DFT results

GGA-PBE gives C2HfNb (space group R-3m, No. 166) an atomic volume of 12 A^3/atom.
GGA-PBEsol predicts that marcasite CrSb2(001) (film thickness 7.8 Å) (remark: not the ground state) has a work function of 4.3 eV.
GGA-PBE predicts that the (001) surface of Pt (space group Fm-3m) (5.9 Å film) (remark: doubtful: it includes the strain energy of another functional's geometry) has a γ_surf of 2.0 J/m2. In experiments on Pt (Fm-3m), the mean surface energy is 2.28 J/m² (at the melting point).
r²SCAN gives ordered Mg0.5Zn0.5O(010) (space group C2/m, No. 12) (film thickness 7.5 Å) an ionization potential (IP) of 4.9 eV.
GGA-PBEsol predicts that Pd2Au3Ag (space group C2/m) has an atomic volume of 16 A^3/atom.
HSE03 predicts that a cadmium atom occupying a bismuth lattice site (3-fold site) in BiS3Sb (space group Cm, No. 8) (1 out of 6) (remark: doubtful) has a computed widest DOS gap near the Fermi level E_F of 0.908 eV and a M_tot per cell of 1 μ_B.
PBE0@PBE gives BN (space group P-6m2, No. 187) a computed widest DOS gap near the Fermi level E_F of 6.362 eV and a computed HOMO-LUMO gap of 6.362 eV. In experiments on it, the optical gap is 6.04 eV (deep-UV cryogenic micro-photoluminescence of the exciton).
PBE+D3(BJ) predicts that a sheet of ScSbTe3 (space group P2/m) (2 layers) has a CBM effective mass of 0.27 mₑ.
revPBE gives a (111) film of NiAs2 (about 10 Å thick) (remark: doubtful) an electronic DOS in a window of about ±0.2 eV centered on the Fermi energy of 0.459 states/eV per atom.
LDA predicts that BeCaGe2Zn(100) (space group P4/nmm, No. 129) (film thickness 6.1 Å) has an electronic DOS in a window of about ±0.2 eV centered on the Fermi energy of 0.430 states/eV per atom.
GGA-PBEsol predicts that rutile O2Ti(100) (film thickness 11.5 Å) has an EA of 5.6 eV. Experiment gives O2Ti (rutile, P42/mnm) an electron affinity of 3.9 eV (approximate).
PET-OMat-S+D3(BJ) (machine-learned potential) predicts that AlCl3 (space group C2/m, No. 12) has a heat of formation of -1.8 eV per atom. In the lab, it shows a formation enthalpy of -704.2 kJ/mol (298.15 K).
r²SCAN gives Ge2Pd2Sr(100) (space group I4/mmm, No. 139) (film thickness 8.7 Å) a work function of 3.8 eV.
PBE0@PBE gives ClLi4P (space group R-3m, No. 166) a computed electronic band gap of 2.1 eV.
GGA-PBEsol predicts that IK(001) (space group Fm-3m, No. 225) (film thickness 7.0 Å) has an ionization potential (IP) of 5.8 eV. As measured, IK (Fm-3m) has an ionisation energy of 7.19 eV (photoelectric threshold).
revPBE predicts that AlAs2In2P(11-20) (space group P3m1, No. 156) (film thickness 6.3 Å) has an ionization potential (IP) of 5.1 eV.
AM05 gives CuSi2Zr(100) (space group P4/nmm, No. 129) (film thickness 3.7 Å) an electronic DOS in a window of about ±0.2 eV centered on the Fermi energy of 0.651 states/eV per atom.
PET-OMat-S (machine-learned potential) predicts that ordered Na0.5Li0.5Cl (space group P4/mmm, No. 123) has a highest Gamma-point phonon wavenumber of the calculated cell of 227.8 cm^-1.
MACE-MPA-0 (machine-learned potential) predicts that PbS4Sn3 (space group Pm-3m, No. 221) (remark: doubtful: the cell and its end members may not have kept one structure) has a PbS–SnS mixing energy (Fm-3m endmembers as reference) of 3.154 meV atom⁻¹.
GGA-PBEsol predicts that a neutral oxygen-site vacancy (site 1 of 8) in NaO8V3 (space group P2_1/m, No. 11) (48-atom supercell) has a M_tot per cell of 1.995 μ_B and a maximum local spin moment of 0.251 μ_B.
LDA gives LiZr(100) (space group P4/nmm, No. 129) (film thickness 4.5 Å) an electronic DOS in a window of about ±0.2 eV centered on the Fermi energy of 1.091 states/eV per atom.
HSE predicts that PtSiTi(010) (space group Pnma, No. 62) (film thickness 5.7 Å) has a computed electronic band gap of 0.0 eV.
GGA-PBE predicts that a neutral Nb-on-Lu antisite (site 2 of 2) in Lu2TaNbO8 (space group P2) (24-atom cell) has a M_tot per cell of 1.999 μ_B and a maximum local spin moment of 1.131 μ_B.
HSE03 gives ordered Cd0.5Zn0.5O(11-20) (space group P3m1, No. 156) (film thickness 10.1 Å) an EA of 4.6 eV.